crystal & space group & theory & remark & highest Γ-point phonon frequency [1/cm] & lab value \\
\hline
LaSiTe3 & P21/c & r2SCAN+rVV10 & without LO-TO splitting & 493 & - \\
LAO & Imma, orthorhombic & r2SCAN & without LO-TO splitting & 768 & - \\
SrSbTe2F & P4/nmm & r2SCAN+rVV10 & has imaginary modes; without LO-TO splitting & 282 & - \\
AlSiTe$_{3}$ & P$\bar{3}$1m, trigonal & r2SCAN+rVV10 & without LO-TO splitting & 508 & - \\
CdAlCl4 & P-1 & r2SCAN+rVV10 & without LO-TO splitting & 533 & - \\
LiSb2F7 & Pnma & r2SCAN+rVV10 & without LO-TO splitting & 617 & - \\
BiAsTeSe$_{2}$ & R3m, rhombohedral & r2SCAN+rVV10 & without LO-TO splitting & 210 & - \\
Hg$_{2}$CdO$_{2}$(SeO$_{4}$) & P$\bar{1}$, triclinic & r2SCAN & without LO-TO splitting & 883 & - \\
CaRhF$_{6}$ & R$\bar{3}$, rhombohedral & PBEsol+U & without LO-TO splitting & 611 & - \\
Sr$_{4}$SbPO & I4mm, tetragonal & r2SCAN+rVV10 & without LO-TO splitting & 342 & - \\
wadeite-type Rb$_{2}$SnSi$_{3}$O$_{9}$ & - & r2SCAN & without LO-TO splitting & 1162 & - \\
Ruddlesden-Popper Sr$_{2}$MnO$_{4}$ & - & r2SCAN+U & without LO-TO splitting & 531 & - \\
BaTaSbO6 & P-31c & r2SCAN & without LO-TO splitting & 735 & - \\
Ba$_{3}$Sr$_{4}$O$_{7}$ & Immm, orthorhombic & r2SCAN & without LO-TO splitting & 441 & - \\
Cs$_{2}$Mo$_{3}$O$_{9}$(TeO$_{3}$) & P6$_{3}$, hexagonal & r2SCAN & without LO-TO splitting & 945 & - \\
AuGaCr$_{4}$S$_{8}$ & F$\bar{4}$3m, cubic & r2SCAN & without LO-TO splitting & 409 & - \\
Ba$_{4}$OF$_{6}$ & P4$_{2}$/nmc, tetragonal & r2SCAN & without LO-TO splitting & 364 & - \\
AgScTe$_{2}$ & P$\bar{3}$m1, trigonal & r2SCAN+rVV10 & without LO-TO splitting & 233 & - \\
Ba$_{3}$Ta$_{4}$O$_{12}$ & Im$\bar{3}$m, cubic & r2SCAN & without LO-TO splitting & 733 & - \\
Sr2SbH & P4/nmm & r2SCAN+rVV10 & without LO-TO splitting & 948 & - \\
GeSi$_{2}$As$_{3}$ & C2/m, monoclinic & r2SCAN+rVV10 & without LO-TO splitting & 490 & - \\
BGGS & P1, triclinic & r2SCAN & without LO-TO splitting & 405 & - \\
Ca$_{2}$Cu(PO$_{4}$)$_{2}$ & C2/m, monoclinic & r2SCAN & without LO-TO splitting & 1129 & - \\
Bi$_{4}$In$_{2}$S$_{9}$ & P$\bar{3}$c1, trigonal & r2SCAN+rVV10 & without LO-TO splitting & 312 & - \\
Cd$_{2}$GeAs$_{4}$ & Pnma, orthorhombic & r2SCAN & without LO-TO splitting & 285 & - \\
Sc$_{2}$InSe$_{4}$ & Cmcm, orthorhombic & r2SCAN & without LO-TO splitting & 270 & - \\
LiBeP & P4/nmm & r2SCAN & without LO-TO splitting & 632 & - \\
BiFe(BO$_{3}$)$_{2}$ & R$\bar{3}$, rhombohedral & r2SCAN+U & without LO-TO splitting & 1236 & - \\
ZrTeS$_{2}$ & P2$_{1}$/m, monoclinic & r2SCAN+rVV10 & without LO-TO splitting & 334 & - \\
NiAl2O4 & P4122 & r2SCAN+U & without LO-TO splitting & 801 & NiAl2O4 (alloy, Fd-3m): highest zone-centre phonon = 748 cm⁻¹ (nanostructure, Raman) \\
L-LiTa$_{3}$O$_{8}$ & - & r2SCAN & without LO-TO splitting & 925 & - \\
iron tetraphosphide & C222$_{1}$, orthorhombic & r2SCAN & without LO-TO splitting & 524 & - \\